Calculated properties

According to LAK, Nb2W3Pt (Cmmm) has a theoretical band gap of 0.00 eV.
According to MS1, Nb3V (Cmcm) has a density of states within about 0.2 eV of the Fermi level of 1.448 states/eV per atom.
According to GAM, YHfGe (P4/nmm) has a formation energy of -0.46 eV/atom.
According to rev-vdW-DF2, Ti3Sn2S3Se7 (P3m1) has a formation energy of -0.87 eV/atom.
According to GW (G0W0 from r2SCAN), Ge2S3H2 (R-3) (+0.75% equibiaxial strain in (0001)) has a theoretical band gap of 4.59 eV.
According to N12, Co3CuNi2 (P3m1) (at the lattice parameters of Co3PtNi2) has a net magnetic moment of 0.98 μB/atom.
At the DFT-r2SCAN level, Fe5Ga (P4/mmm) (at the lattice parameters of Fe5Si) shows a mean distance to the nearest neighbour of 2.459 Å and a mean distance from the Ga site to its 8 nearest neighbours of 2.488 Å.
At the DFT-PBEsol level, Bi2S3 (R-3m) (at 2 GPa) shows a volume of 22.5 Å³/atom. In experiments on Bi2S3 (Pnma) at ambient pressure, the volume is 25.35 Å³/atom (diffraction).
According to DFT-HSE06, Zr2AgAuHg4 (Amm2) has a formation energy of -0.18 eV/atom.
According to r2SCAN+D4, CdZn3O4 (R-3m) has a theoretical smallest direct gap of 0.890 eV. In experiments on CdZn3O4 (alloy, P63mc), the band gap is 2.46 eV (film, near-band-edge luminescence).
According to DFT-r2SCAN, CePt (Cmcm) has a density of states within about 0.2 eV of the Fermi level of 2.573 states/eV per atom, a mean Fermi velocity of 1.588 10⁵ m/s, a spin polarisation near the Fermi level of 68.35 % and a largest spin moment on one atom of 0.724 μB.
According to DFT-PBEsol, Mn2CuPd6 (Fmmm) has a volume of 14.0 Å³/atom.
At the DFT-PBEsol level, TaPdAg (I4mm) (remark: doubtful: the cell is unstable against strain in DFT) shows an elastic constant C11 of 206.2 GPa, an elastic constant C12 of 236.2 GPa, an elastic constant C13 of 156.2 GPa, an elastic constant C33 of 308.4 GPa and an elastic constant C44 of 91.10 GPa.
According to DFT-HSE06, Bi2O2Se (I4/mmm) (-0.8% uniaxial strain along [100]) has a volume of 18.3 Å³/atom. Experimentally, unstrained Bi2O2Se (I4/mmm) has a volume of 18.49 Å³/atom (diffraction).
At the vdW-DF-cx level, AlB5N6 (P3m1) (-1.2% equibiaxial strain in (10-10)) shows a theoretical smallest direct gap of 4.739 eV.
According to SevenNet-0 (machine-learned potential), Li3SbO4 (I4/mmm) has a formation energy of -1.83 eV/atom.